Calculated properties

Mo$_2$NbTa (space group P4/mmm) was studied in PET-OMAD-S (machine-learned potential), where its volume equals 16.3 Å³/atom.

Within optB88-vdW, Al$_3$CuAg (space group I4mm) is found to have a volume of 15.6 Å³/atom.

rhombohedral BaTiO3 (space group R3m) (+2.25% uniaxial strain along [11-20]) was studied in optB88-vdW, where its volume equals 13.4 Å³/atom. In the lab, unstrained BaTiO3 (R3m) shows a volume of 12.84 Å³/atom (diffraction).

Within r2SCAN, Mn$_2$SrSb$_2$ (space group P$\bar{3}$m1) (remark: not the ground state; doubtful: it relaxed to a cell whose proportions differ from the given one's by over 8%) is found to have a volume of 29.2 Å³/atom.

Within LDA, LiSe8 (space group P-1) is found to have a volume of 23.5 Å³/atom.

ZnCaBaCs$_2$Se$_4$ (space group Cm) ((010) biaxial strain, ε = +3%) was studied in PBEsol, where its volume equals 36.5 Å³/atom.

Within HSE06, Zn$_2$Ni$_3$Ba (space group P6/mmm) is found to have a volume of 16.4 Å³/atom.

ZnCuMo (space group P4mm) was studied in MS1, where its volume equals 13.5 Å³/atom.

Within PET-OMAD-S (machine-learned potential), TlAsTe2 (space group R3m) is found to have a volume of 29.5 Å³/atom.

Within LDA, Zn$_2$CaAs$_2$ (space group P$\bar{3}$m1) is found to have a volume of 19.6 Å³/atom. In the lab, it shows a volume of 21.03 Å³/atom (diffraction).

TaZrMoP3 (space group R3) was studied in r²SCAN+SOC, where its volume equals 16.2 Å³/atom.

Pb$_3$Ge$_2$Si (space group Imm2) was studied in r2SCAN, where its volume equals 31.0 Å³/atom.

Within r2SCAN, InPdPtLa (space group R3m) is found to have a volume of 22.3 Å³/atom.

Ca2PdCuP2 (space group P-6m2) was studied in r2SCAN, where its volume equals 19.2 Å³/atom.

Within MACE-MPA-0 (machine-learned potential), CdCa$_2$O$_3$ (space group Immm) is found to have a volume of 14.9 Å³/atom.

Within PBEsol+U, HgTl$_2$SiSe$_4$ (space group I$\bar{4}$2m) is found to have a volume of 31.2 Å³/atom.

Within PBEsol, PbAlCa$_6$O$_2$ (space group Fm$\bar{3}$m) is found to have a volume of 22.0 Å³/atom.

Within HSE06+D3(BJ), GaAlTe2Se (space group Cmc21) is found to have a volume of 25.3 Å³/atom.

Within HSE06, NiRuBaGe$_2$ (space group I$\bar{4}$m2) is found to have a volume of 20.6 Å³/atom.

Within r²SCAN+D3(BJ)-ATM, CuInS2 (space group Pmn21) is found to have a volume of 21.1 Å³/atom. In the lab, CuInS2 (I-42d) shows a volume of 21.22 Å³/atom (diffraction).

cristobalite-type AlPO4 (space group I-4) was studied in LDA, where its volume equals 15.1 Å³/atom. Experiment gives AlPO4 (P3121) a volume of 12.86 Å³/atom (diffraction).

delafossite CuAlO2 (space group R-3m) (+1.6% uniaxial strain along [11-20]) was studied in AM05, where its volume equals 10.1 Å³/atom. In experiments on unstrained CuAlO2 (R-3m), the volume is 10.04 Å³/atom (diffraction).

Mo$_4$TiTa (space group P$\bar{3}$m1) was studied in PBEsol, where its volume equals 15.6 Å³/atom.

Ca$_4$Mg$_2$SbAsBi$_2$ (space group Cm) was studied in PET-MAD-S 1.6 (machine-learned potential), where its volume equals 29.3 Å³/atom.